DFT results

PBEsol run on Ga₄AlAs₅ [I4̄, #82] finished: incompressibility = 71 GPa
EAM (force field) run on FePt4Ni4 [I4/mmm] finished: incompressibility = 201 GPa
r2SCAN run on Sc2PbSb [Cmcm] finished: incompressibility = 68 GPa
SevenNet-0 (machine-learned potential) run on Hf₃Ru₄Sb [R3̄m, #166] finished: incompressibility = 197 GPa
PBEsol run on CaAgGe [P6₃/mmc, #194] finished: incompressibility = 61 GPa
Stillinger-Weber (force field) run on Cd₅HgS₄Se₂ [P3m1, #156] finished: incompressibility = 59 GPa
r2SCAN run on K₃ClBr₂ [P3̄m1, #164] finished: incompressibility = 17 GPa
PBEsol run on Sc5PdAl4 [P4/mmm] finished: incompressibility = 88 GPa
PET-OMat-S (machine-learned potential) run on HfMnCoPt [Pmmm, #47] finished: incompressibility = 158 GPa
MACE-MPA-0 (machine-learned potential) run on MgTaRu₂ [Fm3̄m, #225] finished: incompressibility = 215 GPa
MACE-MPA-0 (machine-learned potential) run on Ni4AgGa [Cmmm] finished: incompressibility = 159 GPa
PBEsol run on CdHfPd₂ [Fm3̄m, #225] finished: incompressibility = 162 GPa
MACE-MPA-0 (machine-learned potential) run on Mg2HgCdTe4 [P3m1] finished: incompressibility = 34 GPa
vdW-DF2 run on BaPb₂Te₃ [P3̄m1, #164] finished: incompressibility = 33 GPa
PET-MAD-S 1.6 (machine-learned potential) run on AgIn₃Sb₂Te₂ [P4̄m2, #115] finished: incompressibility = 42 GPa
LDA run on zinc-blende cadmium selenide [F4̄3m, #216] finished: incompressibility = 60 GPa [lab value: CdSe (wurtzite, P63mc): bulk modulus = 53 GPa]
PBEsol run on VCrC [P-31m] finished: incompressibility = 288 GPa
r2SCAN run on TaW₄Co₄ [I4/mmm, #139], lattice fixed to that of TaW₄Mo₄ finished: incompressibility = 128 GPa
r2SCAN run on NiCrSb₂ [P6₃/mmc, #194], lattice fixed to that of NiWSb₂ finished: incompressibility = 90 GPa
PET-MAD-S 1.6 (machine-learned potential) run on Ba₃GaAlSn₂ [Imm2, #44] finished: incompressibility = 32 GPa
PET-OMat-S (machine-learned potential) run on Ga₃PAs₂ [P3̄m1, #164] finished: incompressibility = 74 GPa
WC run on wurtzite cadmium telluride finished: incompressibility = 42 GPa [lab value: CdTe (zincblende, F-43m): bulk modulus = 44.5 GPa]
MACE-MPA-0 (machine-learned potential) run on Na4SeO5 [I4] finished: incompressibility = 36 GPa
SevenNet-l3i5 (machine-learned potential) run on La₂Y₄Li₅Cu [I4/mmm, #139] finished: incompressibility = 33 GPa